When BaSr2Ta3O9 in Cmmm is calculated with MACE-MPA-0 (machine-learned potential) (remark: without LO-TO splitting), the highest zone-center phonon is 593 cm⁻¹.
We ran PET-OMAD-S (machine-learned potential) on BeZn4S5 in No. 119 (remark: without LO-TO splitting) and found that its highest zone-center phonon is 562 cm⁻¹.
We ran DFT-PBE on Ba2SrTi3O9 in No. 25 ([010] axis strained uniaxially by +2%) (remark: without LO-TO splitting) and found that its highest zone-center phonon is 669 cm⁻¹.
When copper monotelluride (CuTe) in No. 216 is calculated with PET-MAD-S 1.6 (machine-learned potential) (remark: without LO-TO splitting), the highest zone-center phonon is 191 cm⁻¹.
In experiments on BaZrO3 (cubic perovskite, Pm-3m) at ambient pressure, the highest zone-centre phonon is 516 cm⁻¹ (single crystal, infrared reflectivity with Kramers-Kronig analysis). When cubic barium zirconate (12 GPa) is calculated with PET-OMat-S (machine-learned potential) (remark: without LO-TO splitting), the highest zone-center phonon is 557 cm⁻¹.
As measured, BaS2 (C2/c) has a highest zone-centre phonon of 474 cm⁻¹ (nanostructure, Raman). When BaS2 in C2/c is calculated with DFT-PBEsol (remark: without LO-TO splitting), the highest zone-center phonon is 453 cm⁻¹.
Experiment gives YAsO4 (I41/amd) a highest zone-centre phonon of 888 cm⁻¹ (powder, Raman). When chernovite-(Y) (yttrium arsenate) is calculated with DFT-PBE (remark: without LO-TO splitting), the highest zone-center phonon is 837 cm⁻¹.
When SrPbHf2O6 in No. 123 is calculated with DFT-PBE (remark: without LO-TO splitting), the highest zone-center phonon is 754 cm⁻¹.
We ran EAM (force field) on CoCu in Cmmm (remark: without LO-TO splitting) and found that its highest zone-center phonon is 286 cm⁻¹.
When ZrTi7N4 in Amm2 (-3% uniaxial strain along [001], other dimensions held) is calculated with PET-MAD-S 1.6 (machine-learned potential) (remark: without LO-TO splitting), the highest zone-center phonon is 711 cm⁻¹.
We ran PBE+SOC on CuAu-ordered Ga2PAs in P-4m2 (remark: without LO-TO splitting) and found that its highest zone-center phonon is 336 cm⁻¹.
When InN (F-43m) is measured, the highest zone-centre phonon is 457 cm⁻¹ (film, Raman scattering). We ran GFN1-xTB (tight binding) on wurtzite indium nitride in No. 186 ((10-10) biaxial strain, ε = -1.5%) (remark: without LO-TO splitting) and found that its highest zone-center phonon is 439 cm⁻¹.
When hexagonal close-packed ruthenium is calculated with BLYP (remark: without LO-TO splitting), the highest zone-center phonon is 235 cm⁻¹.
As measured, unstrained Li2O (antifluorite, Fm-3m) has a highest zone-centre phonon of 520 cm⁻¹ (powder, Raman spectroscopy). When antifluorite lithium oxide ((111) biaxial strain, ε = +1%) is calculated with LAK (remark: doubtful; without LO-TO splitting), the highest zone-center phonon is 514 cm⁻¹.
When BaAgTeF in No. 129 is calculated with DFT (LDA) (remark: without LO-TO splitting), the highest zone-center phonon is 248 cm⁻¹.
When InBSb2 in P-4m2 is calculated with DFT-PBE (remark: without LO-TO splitting), the highest zone-center phonon is 474 cm⁻¹.
Measurements on ZnO (P63mc) find a highest zone-centre phonon of 552 cm⁻¹ (the silent B1 mode, at 10 K, by inelastic neutron scattering, on a single crystal). We ran DFT-PBEsol on ZnO in F-43m (+3% biaxial strain in the (111) plane, other dimensions held) (remark: without LO-TO splitting) and found that its highest zone-center phonon is 346 cm⁻¹.
When unstrained GaSb (zinc blende, F-43m) is measured, the highest zone-centre phonon is 225.6 cm⁻¹ (Raman scattering). We ran DFT-PBEsol on wurtzite gallium antimonide in No. 186 (biaxially strained by +1% in the (0001) plane, cell otherwise fixed) (remark: without LO-TO splitting) and found that its highest zone-center phonon is 215 cm⁻¹.
When VF2 in P42/mnm (+0.5% biaxial strain in the (001) plane) is calculated with MACE-MPA-0 (machine-learned potential) (remark: without LO-TO splitting), the highest zone-center phonon is 420 cm⁻¹.
When InGaAl2O6 in R3 is calculated with revPBE+D3(BJ) (remark: without LO-TO splitting), the highest zone-center phonon is 697 cm⁻¹.
When HfSi4C5 in No. 160 is calculated with PET-OMat-S (machine-learned potential) (remark: without LO-TO splitting), the highest zone-center phonon is 887 cm⁻¹.
We ran MACE-MPA-0+D3(BJ) (machine-learned potential) on 1T-hafnium diselenide in No. 164 (shear strain of +1.2% between the [11-20] and [0001] directions) (remark: without LO-TO splitting) and found that its highest zone-center phonon is 212 cm⁻¹.
We ran DFT-PBEsol on lanthanum scandate (LaScO3) in No. 11 (same cell size and shape as LaYO3) (remark: without LO-TO splitting) and found that its highest zone-center phonon is 571 cm⁻¹.
When Rb2TaCl6 in Fm-3m is calculated with DFT (r2SCAN) (remark: without LO-TO splitting), the highest zone-center phonon is 345 cm⁻¹.
When ordered AlP0.5As0.5 in No. 160 is calculated with SevenNet-l3i5 (machine-learned potential) (remark: without LO-TO splitting), the highest zone-center phonon is 401 cm⁻¹.
We ran PET-OMat-S+D3(BJ) (machine-learned potential) on Cs2SrZnBr6 in No. 87 (remark: without LO-TO splitting) and found that its highest zone-center phonon is 172 cm⁻¹.
We ran DFT-PBE on wurtzite aluminum phosphide (remark: without LO-TO splitting) and found that its highest zone-center phonon is 426 cm⁻¹.
We ran DFT-PBEsol on W2Ag in No. 69 (remark: without LO-TO splitting) and found that its highest zone-center phonon is 182 cm⁻¹.
We ran PET-MAD-S 1.6 (machine-learned potential) on HfScN2 in P4/nmm (remark: without LO-TO splitting) and found that its highest zone-center phonon is 529 cm⁻¹.
In the lab, CrSBr (orthorhombic layered, Pmmn) at ambient pressure shows a highest zone-centre phonon of 367.5 cm⁻¹ (single crystal, Raman scattering). When chromium sulfide bromide (CrSBr) in No. 59 (4 GPa) is calculated with rev-vdW-DF2 (remark: without LO-TO splitting), the highest zone-center phonon is 372 cm⁻¹.
We ran MACE-MPA-0 (machine-learned potential) on Ba5Si3 in I4/mcm (remark: without LO-TO splitting) and found that its highest zone-center phonon is 338 cm⁻¹.
In the lab, MgNb2O6 (Pbcn) shows a highest zone-centre phonon of 906.8 cm⁻¹ (powder, doped, Raman). When MgNb2O6 in Cmmm is calculated with SevenNet-0 (machine-learned potential) (remark: without LO-TO splitting), the highest zone-center phonon is 800 cm⁻¹.